DFT results

- Mg2TiO4 in P-3m1: PBEsol (remark: without LO-TO splitting) highest optical phonon frequency at Γ 757 1/cm; vs observed: Mg2TiO4 (alloy, Fd-3m): highest zone-centre phonon 728 cm⁻¹ (Raman spectroscopy)
- orthorhombic ordered Ti0.5Zr0.5O2 in Pmc2_1: HSE06 calculated direct band gap 4.668 eV; vs observed: Ti0.5Zr0.5O2 (alloy, Pbcn): band gap 3.65 eV (diffuse reflectance at room temperature)
- hexagonal SrAgAs in P6_3/mmc: r2SCAN volume 25 Å³ per atom; vs observed: volume 24.55 Å³/atom (diffraction)
- tetragonal WCo2Ni in I4/mmm: r2SCAN unit-cell parameter a 3.613 Å, c 6.992 Å, mass density 13.11 g/cc, mean nearest-neighbor separation 2.514 Å
- Tl2Ga2S2TeSe in Pm: PBEsol compression modulus 28 GPa
- tetragonal barium selenate (BaSeO4) in I4_1/amd: G0W0+BSE binding energy of the first direct exciton 2.017 eV, refractive index n at 589 nm with electron-hole interaction 1.668
- orthorhombic V2Al in Cmcm: r2SCAN volume 14 Å³ per atom
- chalcopyrite CuGaSe2 in I-42d, +0.75% biaxial strain in the (110) plane: PBEsol lowest optical-branch frequency at the BZ center (negative for an imaginary mode) 64.35 1/cm
- monoclinic AgNCO in P2_1/m: r2SCANh calculated bandgap 4.2 eV
- cubic Lu3GaC in Pm-3m: WC calculated bandgap 0.0 eV
- monoclinic BaSrTeBr2 in P2/m: HSE06+D3(BJ) compression modulus 21 GPa
- monoclinic calcium hexafluorozirconate (CaZrF6) in C2/m: DSH calculated bandgap 14.1 eV